First-principles data

r2SCAN predicts that body-centered cubic vanadium has an average DOS within approximately ±0.4 eV of the Fermi level of 1.611 states/eV per atom, a Drude plasma energy ħω_p averaged over directions of 8.210 eV and a directionally averaged resistivity–mean free path product of 3.528 10⁻¹⁶ Ω m². In experiments on it, the plasma energy is 5.16 eV (Drude fit by eye to infrared optical constants). r2SCAN gives In2GaAlZn4Ba2 (space group Amm2) a lowest q = 0 optical phonon frequency ν_opt (minus sign if imaginary) of 43.21 cm^-1. MN15-L predicts that Mo3NbSe8 (space group P-6m2) has an average DOS within approximately ±0.4 eV of the Fermi level of 0.216 states/eV per atom. DD-r2SCANH predicts that InCuCd2S4 (space group I-42m) has a calculated electronic band gap of 1.55 eV. r2SCAN predicts that Sn5Al3Pt4 (space group P-43m) has an average volume per atom of 20.3 Å³/atom. HSE06+D3(BJ) gives tellurium dioxide (space group Aea2) (remark: without LO-TO splitting) a maximum zone-center phonon frequency (no LO-TO splitting) of 664 cm^-1. When TeO2 (P43212) is measured, the highest zone-centre phonon is 786 cm⁻¹ (single crystal, 85 K, Raman scattering). r2SCAN predicts that Ga2IrRu (space group P4/mmm) has an average volume per atom of 13.6 Å³/atom. vdW-DF2 predicts that Mn8Co (space group I4/mmm) (on the lattice of CoNi8) has an average DOS within approximately ±0.2 eV of the Fermi level of 1.731 states/eV per atom, a spin polarization near EF of 15.47 % and a largest local magnetic moment (spin contribution) of 0.521 μ_B. r2SCAN gives MnSr2O4 (space group I4/mmm) (+1.2% biaxial strain in the (100) plane) (remark: not the ground state; without LO-TO splitting) a maximum zone-center phonon frequency (no LO-TO splitting) of 525 cm^-1. r2SCAN+rVV10 gives WC-type niobium nitride (space group P-6m2) (at 2.5 GPa) an average volume per atom of 11.0 Å³/atom. Measurements on NbN (P-6m2) at ambient pressure find a volume of 10.44 Å³/atom (diffraction). r2SCAN predicts that PbTl2HgCl4 (space group C2/m) (-1% biaxial strain in the (100) plane) has a maximum first-shell Cl–neighbour separation r_max of 3.228 Å and a relative change in the (100) interplanar spacing of 1.675 %. r2SCAN predicts that Al3Ir3TiHf2Mg3 (space group Imm2) has an average volume per atom of 15.9 Å³/atom. BEEF-vdW gives Cu2Ta3 (space group I4/mmm) a c33 of 267.2 GPa, a c44 of 75.15 GPa, a Poisson's ratio (Voigt–Reuss–Hill average) of 0.333, a longitudinal wave velocity of the polycrystalline aggregate of 4.341 km s⁻¹, a speed of sound (shear waves, polycrystal) of 2.174 km s⁻¹ and a Debye temperature ΘD from the average sound velocity of 287.8 K. MACE-MPA-0 (machine-learned potential) gives HfTiCN (space group P4mm) (remark: without LO-TO splitting) a maximum zone-center phonon frequency (no LO-TO splitting) of 623 cm^-1. HISS+SOC predicts that Na2ZnCl4 (space group Cmmm) has a calculated minimum direct energy gap of 6.412 eV. PBEsol gives MoNbN (space group P4/nmm) a formation energy per atom of -0.91 eV per atom.